DFT results

Crystal  Symmetry  System  Functional  Remark  Result  lab value
triclinic Zn<sub>6</sub>S<sub>2</sub>Te<sub>3</sub>Se  #1  under 4 GPa pressure  HSE06  -  calculated minimum direct band gap 2.421 eV  -
triclinic C<sub>8</sub>H<sub>6</sub>N<sub>2</sub>O<sub>2</sub>Se<sub>4</sub>  #2  biaxially strained by -0.8% in the (100) plane  rVV10  doubtful  electron band mass 0.83 mₑ  -
trigonal YV<sub>2</sub>O<sub>6</sub>  #162  -  r²SCAN  -  magnetization M 0.11 μB/atom  -
rhombohedral SnWS<sub>4</sub>  #160  -  r2SCAN+rVV10  without LO-TO splitting  highest Γ-point phonon frequency 412 cm⁻¹  -
tetragonal PdCu<sub>2</sub>Ag  #123  -  EAM (force field)  -  elastic stiffness constant C<sub>44</sub> 62.59 GPa; Poisson's ratio (Hill) 0.391; polycrystalline P-wave velocity 4.179 km s⁻¹; speed of sound (shear waves, polycrystal) 1.770 km s⁻¹; Debye temperature (elastic) 246.5 K  -
trigonal ZrTaCSn  #156  P3m1-type order, 33% pairs of dissimilar atoms  vdW-DF3-opt1  -  density of states N(E) averaged over approximately E<sub>F</sub> ± 0.4 eV 0.493 states/eV per atom  -
FeCoNi6  P4/mmm  -  PBEsol  without LO-TO splitting  highest Γ-point phonon frequency 288 cm⁻¹  -
monoclinic Sb<sub>2</sub>Ga<sub>2</sub>S<sub>5</sub>Se  #5  -  PET-OMat-S+D3(BJ) (machine-learned potential)  -  enthalpy of formation -0.44 eV/atom  -
orthorhombic Ba<sub>4</sub>PI<sub>5</sub>  #71  -  r²SCAN  -  D<sub>calc</sub> 4.315 g cm⁻³; mean nearest-neighbour (NN) spacing 3.377 angstrom; unit-cell edge length a 5.000 angstrom; b lattice parameter 9.291 angstrom; unit-cell parameter c 20.12 angstrom; mean P-site bond distance (CN = 6) 3.297 angstrom  -
monoclinic C<sub>6</sub>Br<sub>6</sub>  #14  same cell size and shape as C<sub>6</sub>I<sub>6</sub>  r2SCAN+D4+SOC  -  electron band mass 0.75 mₑ  -
rhombohedral FePt<sub>3</sub>  #166  -  r2SCAN+rVV10  -  V/N 14.5 A^3/atom  FePt3 (Pm-3m): volume 14.42 Å³/atom (diffraction)
orthorhombic In<sub>4</sub>SiS<sub>3</sub>  #47  -  r2SCAN+D4  doubtful  ΔE vs. I4/mmm order 8.970 meV atom⁻¹  -
cubic AgMnF₃  No. 221  -  r²SCAN  -  density of states N(E) averaged over approximately E<sub>F</sub> ± 0.2 eV 0.179 states/eV per atom; spin polarization P close to the Fermi level 75.73 %; largest local spin magnetic moment μ<sub>spin</sub> 4.524 μB  -
cubic WCd<sub>6</sub>  #225  -  PBEsol  -  density of states N(E) averaged over approximately E<sub>F</sub> ± 0.2 eV 0.603 states/eV per atom; G<sub>VRH</sub> 39.98 GPa; modulus of elasticity (Hill average) 104.5 GPa; elastic stiffness constant C<sub>11</sub> 122.5 GPa; elastic stiffness constant C<sub>12</sub> 74.01 GPa; elastic stiffness constant C<sub>44</sub> 55.94 GPa  -
HfN  P63/mmc  started as NiAs type  MACE-MPA-0 (machine-learned potential)  -  G<sub>VRH</sub> 124.0 GPa; modulus of elasticity (Hill average) 320.6 GPa; elastic stiffness constant C<sub>11</sub> 468.3 GPa; elastic stiffness constant C<sub>12</sub> 148.6 GPa; elastic stiffness constant C<sub>13</sub> 164.4 GPa; elastic stiffness constant C<sub>33</sub> 427.5 GPa  HfN (Fm-3m): Young's modulus 420 GPa (ceramic, 298 K, stoichiometric, porosity unknown); HfN (cubic, Fm-3m): shear modulus 202 GPa
trigonal SrIr<sub>2</sub>O<sub>6</sub>  #162  uniaxial [0001] strain of +2.25%, laterally clamped  PBEsol  -  density of states N(E) averaged over approximately E<sub>F</sub> ± 0.2 eV 0.780 states/eV per atom; spin polarization P close to the Fermi level 19.98 %; largest local spin magnetic moment μ<sub>spin</sub> 0.438 μB; elastic strain energy 1.267 meV atom⁻¹; uniaxial normal stress (compression negative) 1.793 GPa  -
monoclinic In<sub>2</sub>Te<sub>2</sub>S<sub>3</sub>  #12  -  r2SCAN+D3(BJ)  -  enthalpy of formation -0.39 eV/atom  -
TaCo4  I4/m  -  r²SCAN  -  magnetization M 1.15 μB/atom  -
orthorhombic LuGe<sub>3</sub>  #63  -  PET-MAD-S 1.6 (machine-learned potential)  without LO-TO splitting  highest Γ-point phonon frequency 236 cm⁻¹  -
orthorhombic Ti<sub>5</sub>In<sub>3</sub>  #65  -  HSE06  -  minimum optical phonon frequency ω<sub>min</sub> at the Γ point (imaginary modes negative) 100.8 cm⁻¹  -
rhombohedral CaS<sub>2</sub>C<sub>2</sub>O<sub>6</sub>Cl<sub>6</sub>  #148  -  HSE06+D3(BJ)  -  calculated VBM–CBM gap 6.40 eV  -
Rb2SrCdSb2  P-4m2  -  AK13  -  electron band mass 0.34 mₑ  -
rhombohedral Ni<sub>6</sub>Al  #148  -  PBEsol+DMFT  -  largest screened d-shell local moment in the paramagnetic phase 0.237 μB; largest instantaneous d-electron local moment 1.022 μB; mass enhancement m*/m 2.003  -
TaWN2  Imm2  -  r²SCAN  -  Debye temperature (elastic) 569.4 K  -
orthorhombic W<sub>2</sub>Ru<sub>5</sub>Ni  #38  biaxially strained by +2% in the (001) plane  r²SCAN  doubtful: the average over energy may be far from the value at the Fermi level itself, and can even change the other way  density of states N(E) averaged over approximately E<sub>F</sub> ± 0.2 eV 0.692 states/eV per atom  -
hexagonal ScTi<sub>3</sub>Bi<sub>2</sub>P<sub>2</sub>  #187  P3m1-type order, 28% pairs of dissimilar atoms  r2SCAN+SOC  doubtful: a label or description may not fit the structure that was computed  enthalpy of formation -0.93 eV/atom  -
monoclinic Zr<sub>4</sub>Ir<sub>4</sub>Si<sub>3</sub>Ge  #6  -  r²SCAN  -  unit-cell edge length a 6.580 angstrom; b lattice parameter 3.979 angstrom; unit-cell parameter c 7.438 angstrom; D<sub>calc</sub> 11.01 g cm⁻³; mean nearest-neighbour (NN) spacing 2.570 angstrom; angle between the a and c axes of the conventional cell 90.19 °  -
rhombohedral Ta<sub>7</sub>Co<sub>6</sub>  #166  +3% axial strain in the [0001] direction  EAM (force field)  -  V/N 14.8 A^3/atom  -
rhombohedral HgZn<sub>3</sub>S<sub>3</sub>Te  #160  -  r²SCAN  -  D<sub>calc</sub> 5.591 g cm⁻³; mean nearest-neighbour (NN) spacing 2.411 angstrom; unit-cell edge length a 3.981 angstrom; unit-cell parameter c 40.29 angstrom; mean Hg-site bond distance (CN = 4) 2.696 angstrom  -
orthorhombic Cr<sub>5</sub>Si  #65  -  SCAN  -  density of states N(E) averaged over approximately E<sub>F</sub> ± 0.2 eV 0.414 states/eV per atom  -
body-centered cubic columbium  -  +5.4% shear deformation between [110] and [001]  HSE06  -  density of states N(E) averaged over approximately E<sub>F</sub> ± 0.2 eV 1.255 states/eV per atom; avg. Fermi velocity v<sub>F</sub> 6.605 10⁵ m/s  -
hexagonal Zr<sub>3</sub>PdNiCuAl<sub>3</sub>  #174  biaxially strained by +1.5% in the (11-20) plane  r²SCAN  -  density of states N(E) averaged over approximately E<sub>F</sub> ± 0.2 eV 0.552 states/eV per atom; elastic strain energy 4.984 meV atom⁻¹; average in-plane stress (tensile positive) 3.042 GPa  -